Simulation summary

r2SCAN+rVV10 gives Zr3Pt3Sb4 in I-43d an incompressibility of 141 GPa.

DFT-HSE06 predicts that barium ruthenium oxide (BaRuO<sub>4</sub>) in No. 14 has a calculated E<sub>gap</sub> of 2.50 eV.

DFT-r2SCAN gives the (101) surface plane of Rh<sub>3</sub>Pd intermetallic in No. 123 a work function Φ of 4.82 eV.

DFT-r2SCAN gives the (110) surface of Mn2FeSi in F-43m a meta-GGA (r2SCAN) adsorption energy for *O of -1.385 eV.

DFT-r2SCAN gives the (21-30) surface of Zr2Si in P-62m a specific surface energy of 2.06 J/m².

HSEsol predicts that gallium aluminum bismuth antimonide (Ga<sub>7</sub>Al<sub>8</sub>BiSb<sub>16</sub>) in No. 1 has a calculated E<sub>gap</sub> of 0.74 eV.

As measured, NdFe4P12 (Im-3) has a volume of 14.00 Å³/atom (diffraction). r2SCAN+rVV10 gives NdFe4P12 in Im-3, No. 204 a V/N of 13.8 Å³/atom.

DFT-r2SCAN predicts that gadolinium tin selenide (Gd<sub>2</sub>SnSe<sub>5</sub>) in No. 55 has an incompressibility of 69 GPa.

a hydrogen-like model (on r2SCAN+rVV10's band mass) gives interstitial Sb in In3GaSb4 in I-42m (remark: a hydrogen-like estimate) a depth of the donor charge transition level from the CBM of 0.00 eV and a depth of the defect's deepest level from the nearer band edge of 0.00 eV.

DFT-r2SCAN predicts that YNi4Si in Cmmm has a shear modulus of 79 GPa and an elastic modulus (E) of 204 GPa.

r2SCAN, against HSE06's band edges gives interstitial P in Sc2Ge2O7 in Fd-3m a depth of the donor charge transition level from the CBM of 2.13 eV, an acceptor level above the VBM of 3.47 eV and a depth of the defect's deepest level from the nearer band edge of 2.17 eV.

r2SCAN+rVV10 gives FeGa2F9 in P-3m1 a density of 3.74 g cm⁻³, a formation energy with respect to competing phases of 45 meV atom⁻¹ and a cohesive energy per atom of 4.38 eV/atom.

DFT-HSE06 predicts that Cd4ZnSe5 in R3m has a V/N of 27.8 Å³/atom.

DFT-r2SCAN predicts that the (110) surface plane of gallium tin telluride (Ga<sub>2</sub>SnTe) in No. 122 has a specific surface energy of 0.49 J/m².

r2SCAN+rVV10 gives bismuth tin selenide (Bi<sub>2</sub>Sn<sub>4</sub>Se<sub>7</sub>) in No. 12 a calculated E<sub>gap</sub> of 0.00 eV.

DFT-r2SCAN gives magnesium zinc tin sulfide (Mg<sub>15</sub>Zn<sub>16</sub>SnS<sub>32</sub>) in No. 119 a r2SCAN electronic dielectric constant of 4.72.

DFT-r2SCAN gives Dy<sub>2</sub>FeCo<sub>2</sub> intermetallic in No. 71 (remark: 4f moments left out) a maximum on-site magnetic moment of 2.76 μ_B, a J<sub>s</sub> of 0.00 T, a magnitude of the spin polarization at the Fermi level of 0.00 % and an energy advantage of parallel spin alignment over the best alternative arrangement of -44 meV per magnetic atom.

DFT-HSE06 predicts that PrCrTeO6 in P-31c, No. 163 (remark: 4f levels left out) has a calculated minimum direct band gap of 4.54 eV and a calculated band-gap energy (incl. SOC) of 4.41 eV.

DFT-HSE06 gives RaSrTa4N8 in P-31m a calculated E<sub>gap</sub> of 3.64 eV.

HSE06+D3 predicts that PbMgI4 in P2/m has a calculated E<sub>gap</sub> of 3.24 eV.

DFT-r2SCAN predicts that barium cadmium chromium sulfide (Ba<sub>17</sub>CdCr<sub>12</sub>S<sub>36</sub>) in No. 1 has a magnetization M of 0.00 μ_B/atom.

DFT-r2SCAN gives the (0001) surface plane of ordered Ge<sub>0.125</sub>Si<sub>0.875</sub>O<sub>2</sub> in No. 152 (remark: perhaps lowered by a distortion) a specific surface energy of 2.40 J/m².

HSE06+D3 predicts that ZnAg<sub>2</sub>P<sub>2</sub>S<sub>6</sub> in No. 15 has a calculated minimum direct band gap of 3.06 eV, a calculated band-gap energy (incl. SOC) of 3.06 eV, a density of 4.12 g cm⁻³ and a formation energy with respect to competing phases of -5 meV atom⁻¹.

r2SCAN+D4 predicts that the (001) surface of VS3 in P21/m has a specific surface energy of 0.15 J/m².